Computed values

CoAuCuIn (F-43m), (110) biaxial strain, ε = -3.6% / DFT-LDA / net magnetization: 0.07 μB per atom
CuInO2 (P63/mmc) / DFT-LDA (remark: without LO-TO splitting) / highest Γ-point phonon frequency: 745 cm⁻¹; vs measured: CuInO2 (3-layer polytype, R-3m): highest zone-centre phonon 678 cm⁻¹ (powder, Raman)